DFT results

Calculations on cubic InSe (F-43m) with DFT-LDA (remark: doubtful: it includes the strain energy of another functional's geometry) yield a ΔE relative to P-6m2 of 279.1 meV per atom.
Calculations on Zr4C3N (Pm-3m) with LDA (VWN) yield an electronic density of states near the Fermi level (within about 0.2 eV) of 0.206 states/eV per atom.
With MS2, we obtain for tetragonal Ga4AlN5 (I-4m2) ((100) in-plane biaxial strain of +1.5%) a computed energy gap of 1.74 eV. In the lab, Al0.2Ga0.8N (alloy, P63mc) shows an optical gap of 3.88 eV (film, n-type, on sapphire, from transmission cut-off near 320 nm, nominal composition, optical transmission).
With PET-OMat-S (machine-learned potential), we obtain for tetragonal Re2MoO9 (I4/mmm) (I4/mmm configuration, 56% heteroatomic pairs) a V/N of 13.7 Å^3/atom.
With Tersoff (force field), we obtain for monoclinic GeSi2 (Cm) (+1.5% uniaxial deformation along [001], cell otherwise fixed) an E(ε) − E(0) of 2.320 meV per atom and a uniaxial stress (+ tensile, − compressive) of 2.348 GPa.
With DFT-LDA, we obtain for trigonal GaAlAsSb (P3m1) ((0001) in-plane biaxial strain of +1.6%) an E(ε) − E(0) of 5.821 meV per atom and an average in-plane stress (σxx + σyy)/2 (tensile > 0) of 2.266 GPa.
Calculations on tetragonal Zn2Cd3Sn3O8 (P4mm) (under 3 GPa) with PBE+D3(BJ) yield a lattice constant a of 3.952 Å, a c lattice constant of 14.68 Å, a crystal density of 6.899 g cm⁻³, a mean nearest-neighbour (NN) spacing of 2.147 Å, a shortest center-to-vertex distance in the Sn coordination polyhedron of 2.189 Å and a longest Sn–X distance (X = first-shell neighbor) of 2.337 Å.
Calculations on tetragonal MgZnS2 (P-4m2) with GGA-PBEsol (remark: without LO-TO splitting) yield a highest-frequency Γ mode without LO–TO splitting of 349 cm-1.
Calculations on tetragonal CdSnSSe (P4/mmm) (under 1 GPa) with DFT-LDA yield an electronic density of states near the Fermi level (within about 0.2 eV) of 0.179 states/eV per atom and a Fermi-surface average of vF of 7.765 10⁵ m/s.
With GGA-PBEsol, we obtain for monoclinic Ru2IrNiSi8 (P2/m) ((001) in-plane biaxial strain of -1%) an electronic density of states near the Fermi level (within about 0.4 eV) of 0.411 states/eV per atom, an E(ε) − E(0) of 1.183 meV per atom and an average in-plane stress (σxx + σyy)/2 (tensile > 0) of -1.065 GPa.
Calculations on orthorhombic KBiV2O7 (Pmc2_1) with PBE+U yield a lattice constant a of 10.96 Å, a length of lattice vector b of 5.177 Å and a c lattice constant of 5.256 Å.
With GFN1-xTB (tight binding), we obtain for zinc blende SiSn a V/N of 27.5 Å^3/atom.
Calculations on trigonal GeSi3 (P3m1) (+1.6% strain applied along the [0001] axis) with GGA-PBEsol yield a computed energy gap of 0.30 eV.
Calculations on V6O7F5 (Amm2) (Amm2 order with 60% unlike pairs) with GGA-PBEsol yield an electronic density of states near the Fermi level (within about 0.4 eV) of 0.516 states/eV per atom, a spin polarization ratio near the Fermi energy of 94.39 %, a maximum site-projected spin moment of 1.567 μ_B and a total energy with respect to the Amm2 configuration with 62% unlike-atom pairs of 0.000 meV per atom.
Calculations on tetragonal NdMn4Co8 (I4/mmm) with GGA-PBE yield a lattice constant a of 8.427 Å and a c lattice constant of 4.549 Å.
With HSE06@PBE, we obtain for hexagonal GaBN2 (P-62m) a computed minimum direct band gap of 3.635 eV.
With optB88-vdW, we obtain for an atomically thin sheet of Sn3PbS2Se2 (in-plane εxx = εyy = -0.75%) (remark: doubtful) a conduction band minimum below the vacuum level of 3.28 eV.
Calculations on RhCo3 (P21/m) with SevenNet-l3i5 (machine-learned potential) (remark: without LO-TO splitting) yield a highest-frequency Γ mode without LO–TO splitting of 291 cm-1.
Calculations on trigonal Mo2ReS6 (P3m1) (under 1 GPa) with PBE+D3(BJ) yield an electronic density of states near the Fermi level (within about 0.2 eV) of 0.425 states/eV per atom and a spin polarization ratio near the Fermi energy of 11.31 %.
Calculations on ZnO (F-43m) (+1% biaxial strain in the (111) plane) with RPBE yield an E(ε) − E(0) of 1.661 meV per atom and an average in-plane stress (σxx + σyy)/2 (tensile > 0) of 2.160 GPa.
With PET-OMat-S (machine-learned potential), we obtain for cubic Cs4SnS4 (P-43m) ((001) in-plane biaxial strain of +3.6%) a V/N of 42.3 Å^3/atom.
With SCAN, we obtain for rock salt NaH ((001) in-plane biaxial strain of +0.5%) a V/N of 13.7 Å^3/atom. As measured, unstrained NaH (Fm-3m) has a volume of 14.53 Å³/atom (diffraction).
Calculations on monoclinic PtPd2CoSi4 (Pm) with MACE-MPA-0 (machine-learned potential) yield an E_form of -0.59 eV/atom.
Calculations on monoclinic Ti3TaO8 (P2/m) with GGA-PBE yield a crystal density of 5.627 g cm⁻³, a mean nearest-neighbour (NN) spacing of 1.965 Å, a lattice constant a of 4.701 Å, a length of lattice vector b of 3.011 Å, a c lattice constant of 9.435 Å and an angle β between the conventional lattice vectors a and c of 90.83 deg.